Simulation summary

- KAgMo6S6 [P-6, hexagonal]: DFT-r2SCAN V/N 21.2 Å3/atom
- bismuth dioxide [P63/mmc, hexagonal]: DFT-r2SCAN V/N 36.1 Å3/atom [measured: BiO2 (P21/m): volume = 23.80 Å³/atom (298 K, diffraction)]
- Ba4In8Ge15 [R3, rhombohedral], temperature: 300: r2SCAN+rVV10 lattice contribution to the thermal conductivity at room temperature, maximized over direction (Boltzmann equation, r2SCAN functional) 0.38 W m-1 K-1, r2SCAN-BTE orientationally averaged lattice thermal conductivity at room temperature in the isotopically pure limit 0.36 W m-1 K-1, relative weight of four-phonon processes in the scattering of heat-conducting phonons at room temperature (r2SCAN Boltzmann transport) 13.0 %, phonon mean free path at 50% cumulative lattice thermal conductivity at room temperature (BTE, r2SCAN) 4.1 nm, lattice thermal conductivity along the a axis at room temperature from the Boltzmann transport equation with r2SCAN 0.34 W m-1 K-1, b-axis κ_l at room temperature obtained by solving the BTE with the r²SCAN functional 0.34 W m-1 K-1
- Ti4C3N [R-3m, rhombohedral]: DFT-r2SCAN E_f -1.25 eV/atom
- Cs2RbKHf2Mo2N8 [Pca21]: DFT-HSE06 V/N 20.0 Å3/atom
- NiSnSe [P213, cubic], (221) face, without spin polarization: r2SCAN+rVV10 surface energy per unit area 1.01 J/m²
- V2BrClF4 [P2/m, monoclinic]: Boltzmann equation in r2SCAN+U+rVV10 coherence fraction κ_C/κ_L at room temperature (r2SCAN+U, BTE) 13.27 %, average phonon linewidth-to-frequency ratio at room temperature from r2SCAN+U+vdW 3.9 %
- GeAs2Te4 [R-3m]: r2SCAN+rVV10 total magnetic moment per atom 0.00 μB per atom
- CdAlSbTe [Pmn21]: r2SCAN+rVV10 total magnetic moment per atom 0.00 μB per atom
- Ag2NbSbO6 [R3, rhombohedral]: r2SCAN with the gap of HSE06, with independent particles film extinction coefficient at 193 nm 0.76, film RI at 193 nm 2.28
- Mg2Al7O [R-3m, rhombohedral]: DFT-r2SCAN V/N 15.3 Å3/atom
- GaAl4As5 [Cmc21, orthorhombic]: r2SCAN+rVV10 total magnetic moment per atom 0.00 μB per atom